r2SCAN run on O8 Ti3 Zn2 in C2/m, monoclinic finished: ion-clamped dielectric constant = 5.14, phonon contribution to the static permittivity = 55.8, n = 2.27, optical anisotropy Δn = 0.397, reflectivity below the band gap = 0.150, optical polarizability = 20.0 Å³ per formula unit
r2SCAN+rVV10 run on vacancy-ordered double perovskite Cs2PtBr6 in Fm-3m, at 300 K finished: 50% quantile of the κ_L-weighted phonon frequency distribution = 26 cm⁻¹, 90% quantile of the κ_L-weighted phonon frequency distribution = 45 cm⁻¹
r2SCAN run on Ba2SrSeO6 in Fm-3m finished: static dielectric constant ε_0 = 16.8
HSE06 run on α-FeSO4 finished: ion-clamped dielectric constant = 2.84, n = 1.69, optical anisotropy Δn = 0.016, reflectivity below the band gap = 0.065, optical polarizability = 6.34 Å³ per formula unit
r2SCAN+rVV10 run on wurtzite CuI in P63mc, hexagonal finished: volume = 26.7 Å³/atom [measured: volume 28.51 Å³/atom (diffraction)]
HSE06 + SOC run on Bi1 O3 Sb1 in Pnnm, orthorhombic, hole transport finished: S (300 K, doping 1e+18 cm⁻³) = 698 uV/K, S (300 K, doping 1e+19 cm⁻³) = 500 uV/K, S (300 K, doping 1e+20 cm⁻³) = 304 uV/K, S (300 K, doping 1e+21 cm⁻³) = 126 uV/K
r2SCAN+rVV10 run on CdZnTe2 in Cm finished: nearest-neighbour bond length d(Zn–Te) = 2.63 angstrom, nearest-neighbour bond length d(Cd–Te) = 2.79 angstrom
r2SCAN run on Cu1 Mg2 O3 in C2/m, monoclinic finished: vibrational Helmholtz energy A_vib at 50 K = 67 meV atom⁻¹, vibrational Helmholtz energy A_vib at 100 K = 66 meV atom⁻¹, vibrational Helmholtz energy A_vib at 200 K = 59 meV atom⁻¹, vibrational Helmholtz energy A_vib at 298 K = 46 meV atom⁻¹, vibrational Helmholtz energy A_vib at 600 K = -32 meV atom⁻¹, vibrational Helmholtz energy A_vib at 1000 K = -191 meV atom⁻¹
r2SCAN run on Mo1 O8 Ti1 Y2 in I-4, tetragonal finished: refractive index for light polarized perpendicular to the c axis = 2.171, index of refraction for c-polarized light = 2.100
r2SCAN+rVV10 run on BaY2S4 in Pnma, at 300 K finished: κ_lat = 3.5 W/mK, isotopically pure lattice thermal conductivity = 3.5 W/mK, lattice thermal conductivity at a grain size of 100 nm = 2.3 W/mK, lattice thermal diffusivity = 2.3 mm²/s, C_V = 1.51 MJ/(m³ K), heat-capacity-weighted anharmonic linewidth-to-frequency ratio in percent = 1.5
r2SCAN run on Pd3Tl2S2 in R-3m finished: median phonon energy weighted by contribution to the resistivity at 77 K = 7.4 meV
r2SCAN run on CaZrSi2O7 in C2 (remark: signs depend on the cell's orientation) finished: ionic contribution to the clamped EO tensor element r41 = 2.07 pm/V, ionic contribution to the clamped EO tensor element r43 = -1.58 pm/V, ionic contribution to the clamped EO tensor element r32 = -1.11 pm/V, ionic contribution to the clamped EO tensor element r63 = 0.49 pm/V, ionic contribution to the clamped EO tensor element r52 = 0.45 pm/V, ionic contribution to the clamped EO tensor element r22 = 0.33 pm/V
r2SCAN run on Sc3NiSi3 in C2/m finished: RMS atomic displacement (Si, a axis, 298 K) = 0.077 angstrom, rms displacement u_rms of Si along [010] at T = 298 K = 0.069 angstrom, 298 K rms displacement ⟨u_c²⟩^(1/2) of silicon atoms = 0.072 angstrom
r2SCAN and HSE06 run on Ba3 O9 Rh2 in R-3c, rhombohedral finished: highest polar longitudinal optical phonon frequency = 727 cm⁻¹
r2SCAN run on Gd2 O4 Zn1 in C2/m, monoclinic finished: per-axis rms displacement of Gd atoms from equilibrium at 298 K = 0.070 angstrom, per-axis rms displacement of Zn atoms from equilibrium at 298 K = 0.128 angstrom, per-axis rms displacement of O atoms from equilibrium at 298 K = 0.084 angstrom
HSE06 + SOC run on I1 In1 in Cmcm, orthorhombic finished: Seebeck coefficient S_a of the undoped material at 900 K = -285 uV/K, Seebeck coefficient S_b of the undoped material at 900 K = -320 uV/K, thermopower S (undoped, c direction, 900 K) = 160 uV/K